Calculated properties

At the r2SCAN meta-GGA level, In2AlPAs2 (Pm) (with the lattice vectors of In2GaPAs2) shows an E_onset (α = 10 μm⁻¹) of 2.319 eV, a R(589 nm) of 33.07 %, an index of refraction n for 589 nm light of 3.682, an extinction coefficient at 589 nm of 0.292, an index of refraction n for 193 nm light of 1.369 and an extinction coefficient at 193 nm of 2.634.
According to LAK, the Ba-Au-In compound Ba2AuIn7 (P-4m2) (remark: doubtful: it includes the strain energy of another functional's geometry) has a formation enthalpy of -0.48 eV atom⁻¹.
At the DSH level, zinc lanthanum bismuth oxide (Zn2LaBiO6) (R-3) shows a calculated smallest direct gap of 4.397 eV.
According to r2SCAN meta-GGA, niobium vanadium oxide (Nb3VO6) (P6_322) has a net magnetization of 0.20 μ_B/atom.
At the r2SCAN+D3(BJ) level, C7H7NO3S (P-1) (external pressure of 6 GPa) shows a longest N–neighbour distance in the first coordination sphere of 1.230 Å and a volumetric change of -18.70 %.
According to r2SCAN meta-GGA, HfCo5 (F-43m) has a net magnetization of 1.30 μ_B/atom.
At the r2SCAN+D3(BJ)+SOC level, platinum nitride (PtN2) (Pa-3) ((001) biaxial strain, ε = +0.8%) shows a strain-induced change in total energy of 3.105 meV per atom and a direction-averaged in-plane stress σip (positive for tension) of 6.587 GPa.
At the PBEsol+DMFT level, Mg2NiGaO6 (R3) (+0.5% biaxial strain in the (0001) plane) shows a long-time d-shell moment in the paramagnet (maximum over sites) of 0.072 Bohr magnetons, a largest instantaneous d-shell moment m_inst of 1.208 Bohr magnetons and a quasiparticle mass renormalization of 1.048.
According to r2SCAN meta-GGA, Li3PuO4 (I4/mmm) has a net magnetization of 0.38 μ_B/atom.
At the DFT (PBEsol) level, Mg2Co2CuO5 (Amm2) (remark: doubtful: it relaxed to a cell whose proportions differ from the given one's by over 8%) shows a formation enthalpy of -1.34 eV atom⁻¹.
At the DFT (PBEsol) level, Zr2CoPtCu2In2 (P-4m2) (with the lattice vectors of Zr2CoPtCu2Al2) shows a K0 of 222 GPa.
At the DFT (PBEsol) level, Hf2Zr5C3N4 (R3m) shows a volume per atom of 12.1 Å3/atom.
At the rMS-RPBEl level, the Cr-Zn compound CrZn (P4/nmm) (↑↓↑↓ spin order) shows a net magnetization of 0.00 μ_B/atom.
At the HSE06 hybrid DFT level, the Mn-Au-Ag compound MnAu6Ag2 (C2/m) ((100) biaxial strain, ε = -2.4%) shows a DOS within ~0.2 eV of EF of 0.231 states/eV per atom and a highest spin magnetic moment among all atomic sites of 4.544 Bohr magnetons.
According to HSE06+D3, C5BCl2MnO5 (Fdd2) (external pressure of 1 GPa) has a longest O–neighbour distance in the first coordination sphere of 1.142 Å and a volumetric change of -8.617 %.
According to HSE06+D3, C6H18BGaO (P21/c) (at 2 GPa) has an effective mass of electrons of 0.92 m_e.
According to r2SCAN meta-GGA, TiP-type HfAs (P63/mmc) (remark: doubtful: two programs disagree under PBEsol) has an extinction coefficient at 589 nm of 3.081.
At the HSE06 hybrid DFT level, MgHfPtZn (P42/mmc) shows a calculated bandgap energy of 0.00 eV.
According to DFT (PBEsol), TiPdNiAl (P-6m2) (+1% biaxial strain in the (10-10) plane) has a volume per atom of 14.4 Å3/atom.
At the SevenNet-0 (machine-learned potential) level, La4SiSbS2 (Imma) shows a Hill-averaged shear modulus GH of 25.96 GPa, a Young's modulus (Voigt–Reuss–Hill average) of 68.78 GPa, a Poisson's ratio from the Hill-averaged bulk and shear moduli of 0.325, a longitudinal acoustic velocity (polycrystalline average) of 4.253 km s⁻¹, a polycrystalline transverse sound velocity of 2.168 km s⁻¹ and a Debye temperature from elastic wave velocities of 235.6 K.
At the TM level, uranium rhenium oxide (U3ReO12) (Im-3m) ((110) biaxial strain, ε = +2.25%) (remark: doubtful) shows a DOS within ~0.4 eV of EF of 0.744 states/eV per atom and a spin polarization near the Fermi level of 23.74 %.
At the PBEsol+D3(BJ) level, MgLi2SnS4 (I-42m) shows a Hill-averaged shear modulus GH of 14.91 GPa, a Young's modulus (Voigt–Reuss–Hill average) of 40.15 GPa, an elastic tensor component C11 of 59.37 GPa, an elastic tensor component C12 of 44.90 GPa and an elastic tensor component C13 of 35.88 GPa.
At the PBEsol+DMFT level, the Re-Pd-Co compound RePd2Co (I4/mmm) (with the lattice vectors of MnPd2Co) shows a calculated bandgap energy of 0.00 eV.
At the DFT (PBEsol) level, L12 Fe3Ge (+2% axial strain along [001] at fixed cross-section) shows a local orbital moment on the most magnetic species of 0.058 Bohr magnetons, a strain-induced change in total energy of 3.488 meV per atom and a tension-positive uniaxial stress of 4.959 GPa.
At the PBEsol+SOC level, the Ni-Pt compound NiPt (Pmma) (external pressure of 9 GPa) shows a DOS within ~0.2 eV of EF of 1.667 states/eV per atom, a highest spin magnetic moment among all atomic sites of 0.584 Bohr magnetons and a largest single-atom μ_orb (magnitude) of 0.077 Bohr magnetons. In experiments on Ni0.5Pt0.5 (alloy, Fm-3m) at ambient pressure, the ordered moment is 0.28 μB (for Ni, magnetic diffuse neutron scattering).
At the PET-OMat-S (machine-learned potential) level, La4PTe3 (I4/mmm) shows a formation enthalpy of -1.59 eV atom⁻¹.
According to DFT (PBEsol), TlSe-type In0.5Ga0.5Se (initial structure: P4/ncc) has a volume per atom of 24.8 Å3/atom.
At the SOGGA11-X level, ZrICl (P1) (P1 order) shows a calculated bandgap energy of 2.43 eV.
According to r2SCAN meta-GGA, Cr4SiN3 (P6_3/mmc) (with the lattice vectors of Cr4AlN3) has a mean nearest-neighbor separation of 2.126 Å and a mean distance d_avg of the 12 nearest atoms from the Si site of 2.772 Å.
According to DFT (PBEsol), the Pt-Pd compound Pt5Pd3 (R-3m) has a volume per atom of 14.8 Å3/atom.
According to N12, the V-Rh compound VRh (Pmma) has a volume per atom of 13.3 Å3/atom. As measured, VRh (P4/mmm) has a volume of 13.58 Å³/atom (diffraction).
At the DFT (PBEsol) level, lead mercury sulfide (Pb3HgS4) (P4/mmm) shows a formation enthalpy of -0.42 eV atom⁻¹.